alpha-Si<sub>3</sub>N<sub>4</sub>, +2.4% (11-20) biaxial strain by WC -> theoretical lowest direct band-gap energy E<sub>dir</sub> 4.518 eV; vs measured: unstrained Si3N4 (P31c): optical gap 5.6 eV (powder, diffuse reflectance edge)